Simulation summary

With r²SCAN+rVV10 shifted to the HSE06 gap, we obtain for C16H20Fe4MoN4O20 in I-42m, #121 a calculated onset above band gap of 0.00 eV, an onset of direct absorption at 10 per μm of 0.46 eV, a direct absorption at 589 nm of 0.34 per μm and an efficiency of an ideal solar cell 0.5 μm thick by direct absorption of 2.6 %.

With DFT (r2SCAN), we obtain for MnRuSi2 in Pmma, #51 a magnon bandwidth of 189 meV, a spin wave stiffness of 449 meV Å² and an exchange stiffness of 2.6 pJ/m.

With r²SCAN + spin-orbit coupling, we obtain for Y2Fe3Rh in P63/mmc an orbital moments (spins along c, Fe) of 0.053 μB, an orbital moments (spins along c, Rh) of 0.046 μB, an orbital moments (spins along a, Y) of -0.007 μB, an orbital moments (spins along a, Fe) of 0.058 μB and an orbital moments (spins along a, Rh) of 0.041 μB.

With hybrid DFT (HSE06), we obtain for C26H22Cl2IrN6 in P-1, #2 a calculated least direct gap of 1.03 eV and a calculated band gap with spin-orbit coupling of 1.00 eV.

Calculations on SSeSi in Ima2, #46 with r²SCAN+rVV10 yield a vibrational free energy (298 K) of 0.0 meV/atom.

Calculations on chalcopyrite silver gallium sulfide (r²SCAN-relaxed geometry) with r²SCAN with independent particles and G0W0's gap, where absorption reaches 1 per μm yield a calculated optical gap of 2.69 eV. Experiment gives it a band gap of 2.67 eV (powder, UV-visible diffuse reflectance).

With DFT (r2SCAN), we obtain for Ti3Ir2Au3 in P-62m a field gradient Vzz (Ir) of 3.91 ×10²¹ V/m² and a field gradient's asymmetry (Ir) of 0.00.

With DFT (r2SCAN), we obtain for the 193Ir Mössbauer effect in Ga9Ir2Mg3 in Immm, #71 a quadrupole splitting (Ir) of 0.85 mm/s, a field gradient Vzz (Ir) of 5.09 ×10²¹ V/m² and a field gradient's asymmetry (Ir) of 0.72.

Calculations on p-type conduction in BC8 silicon with HSE06 + spin-orbit coupling yield a Seebeck coefficient at 900 K (doping 1e+18 per cm³) of 7 μV/K, a Seebeck coefficient at 900 K (doping 1e+19 per cm³) of 21 μV/K, a Seebeck coefficient at 900 K (doping 1e+20 per cm³) of 119 μV/K and a Seebeck coefficient at 900 K (doping 1e+21 per cm³) of 77 μV/K.

With r²SCAN+rVV10, we obtain for Cl4CuPd in P-1, #2 a magnetic moment of 0.00 μB/atom.

Calculations on the 197Au Mössbauer effect in AuCScY2 in P4/mmm, #123 with DFT (r2SCAN) yield a quadrupole splitting (Au) of 3.00 mm/s, a field gradient Vzz (Au) of 28.3 ×10²¹ V/m² and a field gradient's asymmetry (Au) of 0.00.

Calculations on a-Ge–Sb–Se–S (12 at.% Ge, 14 at.% Sb, 59.2 at.% Se and 14.8 at.% S) with a learned potential yield a mean coordination of 2.399.